Formula, Space group, System, Theory, Average volume per atom [Å³ per atom], measured
wolframite-type InVO₄, -, -1.5% biaxial strain in the (001) plane, r2SCAN+rVV10, 10.7, unstrained InVO4 (Cmcm): volume 13.53 Å³/atom (diffraction)
Rh3PtGa2, P2/m, -, DFT (r2SCAN), 14.0, -
NiCuAg3, Cm, -, EAM (force field), 15.2, -
In5Al2As4Bi3, R3m, -, DFT (r2SCAN), 30.8, -
CaMg3Sb2N6, P1, -, PET-OMat-S (machine-learned potential), 14.8, -
GeSi₆C, R3m, +1.6% uniaxial strain along [1-100], HSEsol, 17.9, -
ZrAuAg2, Pmm2, -, DFT (r2SCAN), 18.6, -
NiPTe, P3m1, -, DFT (LDA), 17.1, -
cristobalite-type PNO, I2₁2₁2₁, -, PET-OMAD-S (machine-learned potential), 12.7, -
La₃AlS₆ (lanthanum aluminum sulfide), P3m1, -, r2SCAN+SOC, 24.8, -
ReNiPdSe₆ (rhenium nickel palladium selenide), P312, -, rVV10, 20.8, -
ZnSe (zinc selenide), P6₃/mmc, -, DFT-PBEsol, 18.5, ZnSe (F-43m): volume 22.55 Å³/atom (diffraction)
HfPt₂SSe₅, P3m1, -, r2SCAN+rVV10, 22.2, -
Ca-Mg-Ag compound Ca₃MgAg₂, P4/mmm, -, BEEF-vdW, 28.4, -
Ta6PtSn, Pm-3, -, MS-PBEl, 17.6, -
AlYPd2, P4/mmm, -, hybrid DFT (HSE06), 17.8, -
Ca₂InGaN₂ (calcium indium gallium nitride), P4mm, -, AM05, 16.8, -
K₂CaSn₂S₄ (potassium calcium tin sulfide), C2/m, -, DFT-PBEsol, 30.0, -
Sc-Hf-Ru-Ni compound ScHfRuNi, F-43m, -, MACE-MPA-0 (machine-learned potential), 16.4, -
tetragonal perovskite KNbO₃, -, -2% uniaxial strain along [001], hybrid DFT (HSE06), 12.8, unstrained KNbO3 (P4mm): volume 12.98 Å³/atom (diffraction)
Sc₂GaN₃ (scandium gallium nitride), C2/c, -, DFT (r2SCAN), 10.8, -
Ba₂Ca₂As₂O, I4/mmm, -, hybrid DFT (HSE06), 27.0, -
rhombohedral LaGaO3, R-3c, at 5 GPa, DFT (r2SCAN), 11.5, LaGaO3 (R-3c) at ambient pressure: volume 11.91 Å³/atom (diffraction)
RbNbO₃ (rubidium niobium oxide), R3m, -, DFT-PBEsol, 13.4, RbNbO3 (P-1): volume 17.27 Å³/atom (diffraction)